Calculations on Bi₃Mg₄K (P4/mmm, #123) with PET-OMat-S (machine-learned potential) (remark: without LO-TO splitting) yield a highest zone-center phonon of 237 cm-1. Calculations on Ir₂MoIn (P4/mmm, #123) with PET-MAD-S 1.6 (machine-learned potential) (remark: without LO-TO splitting) yield a highest zone-center phonon of 222 cm-1. Calculations on Al₃Ni₃Co₂ (P4/mmm, #123) with PET-OMat-S (machine-learned potential) (remark: without LO-TO splitting) yield a highest zone-center phonon of 329 cm-1. With DFT-LDA, we obtain for Al₂GaZr (P4/mmm, #123) (remark: without LO-TO splitting) a highest zone-center phonon of 324 cm-1. With PET-OMat-S (machine-learned potential), we obtain for Ir₇Ti (Fm3̄m, #225) (remark: without LO-TO splitting) a highest zone-center phonon of 204 cm-1. Calculations on In₄Ag (R3̄m, #166) with MACE-MPA-0 (machine-learned potential) (remark: without LO-TO splitting) yield a highest zone-center phonon of 118 cm-1. With GGA-PBEsol, we obtain for rock-salt scandium nitride (+1% biaxial strain parallel to (001), zero out-of-plane strain) (remark: without LO-TO splitting) a highest zone-center phonon of 308 cm-1. As measured, ScN (Fm-3m) has a highest zone-centre phonon of 340.7 cm⁻¹ (film, spectroscopic ellipsometry). With PET-OMat-S (machine-learned potential), we obtain for Ga₂In₂ScN₅ (R3m, #160) (remark: without LO-TO splitting) a highest zone-center phonon of 648 cm-1. Calculations on Ga₆In₂Y (P6/mmm, #191) with PET-OMat-S (machine-learned potential) (remark: without LO-TO splitting) yield a highest zone-center phonon of 176 cm-1. Calculations on B₄NAsSb₂ (P3m1, #156) with PET-OMat-S (machine-learned potential) (remark: without LO-TO splitting) yield a highest zone-center phonon of 858 cm-1. With MACE-MPA-0 (machine-learned potential), we obtain for PtCo₄Fe₅ (P4/mmm, #123) (remark: without LO-TO splitting) a highest zone-center phonon of 258 cm-1. Calculations on YbTlSe₂ (P6₃/mmc, #194) with PET-OMat-S (machine-learned potential) (remark: without LO-TO splitting) yield a highest zone-center phonon of 190 cm-1. With PET-OMAD-S (machine-learned potential), we obtain for BaRbCl₃ (P4/mbm, #127) (remark: without LO-TO splitting) a highest zone-center phonon of 219 cm-1. With r²SCAN, we obtain for rock-salt YSe (Fm-3m) (at 1.5 GPa) (remark: without LO-TO splitting) a highest zone-center phonon of 213 cm-1. With PET-OMat-S (machine-learned potential), we obtain for NiPtCa₂O₆ (R3̄, #148) (remark: without LO-TO splitting) a highest zone-center phonon of 636 cm-1. With MACE-MPA-0 (machine-learned potential), we obtain for PbHg₃Te₄ (P4̄3m, #215) (remark: without LO-TO splitting) a highest zone-center phonon of 101 cm-1. With PBEsol+D3(BJ), we obtain for TlHg₂LiS₄ (I4̄2m, #121) (remark: without LO-TO splitting) a highest zone-center phonon of 429 cm-1. Calculations on C4H15B11Br6Sn (P-1) with rVV10 (remark: without LO-TO splitting) yield a highest zone-center phonon of 3109 cm-1. Calculations on Sn₂PbBa₃O₉ (P3̄m1, #164) with MACE-MPA-0 (machine-learned potential) (remark: without LO-TO splitting) yield a highest zone-center phonon of 669 cm-1. Calculations on Ir₄MnGe₆ (I4̄2m, #121) with SevenNet-l3i5 (machine-learned potential) (remark: not the ground state; without LO-TO splitting) yield a highest zone-center phonon of 300 cm-1. With MACE-MPA-0 (machine-learned potential), we obtain for Mo₃CrV₈ (C2/m, #12) (remark: without LO-TO splitting) a highest zone-center phonon of 292 cm-1. With HSEsol, we obtain for Ga₂AuAgLa (P4/nmm, #129) (remark: without LO-TO splitting) a highest zone-center phonon of 214 cm-1. Calculations on NbCo₂Ge₂ (I4/mmm, #139) with PET-OMat-S (machine-learned potential) (remark: without LO-TO splitting) yield a highest zone-center phonon of 339 cm-1. With GGA-PBEsol, we obtain for Al₂ScLaO₆ (P4/mmm, #123) (remark: without LO-TO splitting) a highest zone-center phonon of 805 cm-1. Calculations on W₂HfSe₈ (P3̄m1, #164) with rev-vdW-DF2 (remark: without LO-TO splitting) yield a highest zone-center phonon of 329 cm-1. Calculations on SnSrS₂ (R3̄m, #166) with PET-OMAD-S (machine-learned potential) (remark: without LO-TO splitting) yield a highest zone-center phonon of 238 cm-1. With PET-MAD-S 1.6 (machine-learned potential), we obtain for Pt3AuSb8 (R-3) (remark: without LO-TO splitting) a highest zone-center phonon of 188 cm-1. Calculations on Zn₂Au₂Sr (P4/nmm, #129) with GGA-PBEsol (remark: without LO-TO splitting) yield a highest zone-center phonon of 189 cm-1. Calculations on PtBa₄ (Pm3̄m, #221) with MACE-MPA-0 (machine-learned potential) (remark: without LO-TO splitting) yield a highest zone-center phonon of 90 cm-1. With MACE-MPA-0 (machine-learned potential), we obtain for AlHf₄C₂As (P6̄m2, #187) (remark: without LO-TO splitting) a highest zone-center phonon of 437 cm-1. With rVV10, we obtain for V₂Se₅ (Pmmn, #59) (remark: without LO-TO splitting) a highest zone-center phonon of 439 cm-1. Calculations on GaAl₂Sb₂As (I4mm, #107) with PET-OMAD-S (machine-learned potential) (remark: without LO-TO splitting) yield a highest zone-center phonon of 245 cm-1.